Computed values

Sr2TiTa2MoO12 (No. 143); HSE06 hybrid DFT; net moment: 0.00 μB/atom
Ta2NbRh (No. 225), (331) face; r2SCAN meta-GGA; surface energy: 2.79 J/m2
Cs3NiO3 (P21/c), temperature: 300; Boltzmann equation in r2SCAN+U; mean width of the phonons, as a share of their frequency, at 300 K by the Boltzmann equation in r2SCAN+U: 6.47 %; share of the lattice thermal conductivity that is tunnelling between modes at 300 K by the Boltzmann equation in r2SCAN+U: 42.56 %
CaBeI4 (No. 62); r2SCAN+rVV10; energy of formation: -1.19 eV/atom
Li2WO4 (C2); r2SCANh; energy of formation: -2.35 eV/atom; vs expt.: Li2WO4 (hexagonal, R-3): formation enthalpy -1603.7 kJ/mol, or -2.3745 eV/atom (298 K)
WC-type tantalum arsenide; r2SCAN meta-GGA; density: 12.24 g/cm³; energy above competing phases: -53 meV/atom; cohesive energy: 6.05 eV/atom; states at Fermi level: 0.14 per eV per atom
α-tungsten carbide; DFT (PBEsol); shear modulus: 296 GPa; Young's modulus: 715 GPa; vs expt.: shear modulus 304 GPa (polycrystal, ultrasonic velocities to 14 GPa), Young's modulus 710 GPa
Se8S (C2); AMSET without the carriers' screening of phonons (r2SCAN's bands fitted to HSE06's, with spin-orbit coupling); Seebeck coefficient with 10¹⁹ electrons per cm³ at 600 K by AMSET: -294 μV/K; rate at which polar phonons scatter electrons in the pure crystal at 600 K: 26.3 per ps; share of polar phonons in the pure crystal's scattering of electrons at 600 K: 42 %
AuScTe (No. 129); r2SCAN meta-GGA; bulk modulus: 81 GPa
Ti4VC5 (No. 87); r2SCAN meta-GGA; energy of formation: -0.89 eV/atom
NiGeS (No. 29); r2SCAN+rVV10; density: 6.18 g/cm³; energy above competing phases: 8 meV/atom; cohesive energy: 4.45 eV/atom
NbMoF8 (No. 65); r2SCAN+U+rVV10; calculated band gap: 1.12 eV
CsNiCuP2 (No. 129); r2SCAN meta-GGA; density: 4.88 g/cm³; energy above competing phases: 85 meV/atom; cohesive energy: 3.60 eV/atom; states at Fermi level: 0.56 per eV per atom
CuPdO2 (No. 53), temperature: 300, mass of: Pd, mass: 195.0; Boltzmann equation in r2SCAN+U, with Pd's mass set to 195 (remark: without scattering by spins); mean lattice thermal conductivity at 300 K by the Boltzmann equation in r2SCAN+U, with one element's mass changed: 49.53 W/(m K); lattice thermal conductivity in its best direction at 300 K by the Boltzmann equation in r2SCAN+U, with one element's mass changed: 51.77 W/(m K); lattice thermal conductivity in its worst direction at 300 K by the Boltzmann equation in r2SCAN+U, with one element's mass changed: 45.68 W/(m K); ratio of the best direction's lattice thermal conductivity to the worst's at 300 K by the Boltzmann equation in r2SCAN+U, with one element's mass changed: 1.13; mean lattice thermal conductivity with one isotope of each element at 300 K by the Boltzmann equation in r2SCAN+U, with one element's mass changed: 54.26 W/(m K); lattice thermal conductivity along a at 300 K by the Boltzmann equation in r2SCAN+U, with one element's mass changed: 51.14 W/(m K)
NbOCl (No. 160); r2SCAN+rVV10; bulk modulus: 78 GPa
B4O3N2 (No. 8); r2SCAN+rVV10; energy of formation: -2.01 eV/atom
ZrNb3N4 (P-6m2), spin-orbit: if heavy; r2SCAN meta-GGA; phonon-limited resistivity at 300 K along the best direction in r2SCAN, with any correction for spin-orbit coupling: 25.95 μΩ cm; ratio of the highest to the lowest resistivity by direction in r2SCAN, with any correction for spin-orbit coupling: 1.23; phonon-limited resistivity at 77 K by Ziman's formula: 1.72 μΩ cm; rise of the phonon-limited resistivity with temperature at 300 K in r2SCAN, with any correction for spin-orbit coupling: 0.464 % per K; Drude lifetime of the electrons at 300 K in r2SCAN, with any correction for spin-orbit coupling: 15.7 fs; plasma energy in r2SCAN, with any correction for spin-orbit coupling: 3.35 eV
NaCu7Ti2Se8 (No. 115), temperature: 300, bands: hse06, carriers: electrons, doping: 19; strained cells' levels (r2SCAN, without spin-orbit coupling); electrons' deformation potential: 1.8 eV
zirconium diiodide (ZrI2) (No. 194), temperature: 300; r2SCAN+D4; lattice thermal conductivity along c at 300 K by the Boltzmann equation in r2SCAN: 0.93 W/(m K)
Ta2W2B (No. 63); r2SCAN meta-GGA; energy of formation: -0.41 eV/atom
SmY2Ta3O12 (No. 15); r2SCAN, of the electrons alone, at long wavelengths; birefringence: 0.114; refractive index: 2.072
benitoite-type BaSi4O9, (11-23) face; r2SCAN meta-GGA (remark: perhaps lowered by a distortion); surface energy: 1.43 J/m2
Ca2ZrSnN4 (No. 166); HSE06 with spin-orbit coupling where it matters, at 300 K; density-of-states mass of the electrons in HSE06: 1.30 mₑ
NbW5B3 (No. 46); Meep, on r2SCAN+rVV10; wire-grid extinction ratio at 248 nm: 36.2 dB; wire-grid transmittance at 248 nm: 45 %